cubic BaSnO3 (Pm-3m) / hybrid DFT (HSE06) / calculated min. direct gap 2.95 eV [measured: smallest direct gap = 3.1 eV (cubic perovskite, single crystal, optical transmission)]
Pd15MnMg4 (P4/mmm) / DFT (r2SCAN) / formation energy from the elements -0.44 eV atom⁻¹
ReTi16Pb15O48 (Cm) / DFT (r2SCAN) / formation energy from the elements -2.48 eV atom⁻¹
Ti2ZrC2 (R-3m) / DFT (LDA) / formation energy from the elements -0.74 eV atom⁻¹